MACE-MPA-0 (machine-learned potential) predicts that AgRu4Ir (P3m1) (with the lattice vectors of IrCo4Ag) has a bulk modulus of 534 GPa.

When CdS (wurtzite, P63mc) is measured, the band gap is 2.42 eV (at Γ). DD-r2SCANH predicts that CdS (cadmium sulphide) (P42/mnm) has a theoretical band gap of 2.68 eV.

HSE predicts that MnTlAgTe2 (F222) has a volume of 29.8 Å³ per atom.

LDA predicts that BiScMg (P4/nmm) has a density of states within about 0.2 eV of the Fermi level of 0.885 states/eV per atom.

r2SCAN-L predicts that Al2Ga2Lu (I4/mmm) has a formation energy of -0.29 eV per atom.

PET-OMat-S (machine-learned potential) gives InGeTe3 (P21/m) (remark: without LO-TO splitting) a highest zone-center phonon frequency of 182 cm⁻¹.

MACE-MPA-0 (machine-learned potential) predicts that PtIrBa2Se6 (Fm-3m) has a lowest optical phonon at the zone centre (negative if imaginary) of -125.9 cm⁻¹.

r2SCAN+rVV10 gives tetragonal tungsten monoboride (+4.5% [100] uniaxial strain, lateral dimensions fixed) a density of states within about 0.2 eV of the Fermi level of 0.300 states/eV per atom, an energy relative to the unstrained cell of 34.53 meV/atom and a uniaxial stress, positive in tension of 22.79 GPa.

PET-MAD-S 1.6 (machine-learned potential) predicts that Mo3Re2V2 (C2/m) has a bulk modulus of 200 GPa.

As measured, unstrained Nb3Sb (Pm-3n) has a volume of 18.19 Å³/atom (diffraction). TPSS gives A15 Nb3Sb (ε_[001] = +2%, uniaxial) a volume of 18.7 Å³ per atom.

r²SCAN gives a sheet of Sn2HfS6 an ionization potential of 6.97 eV.

GGA-PBEsol gives PdPt2NiSc4 (R-3m) a density of states within about 0.2 eV of the Fermi level of 0.669 states/eV per atom.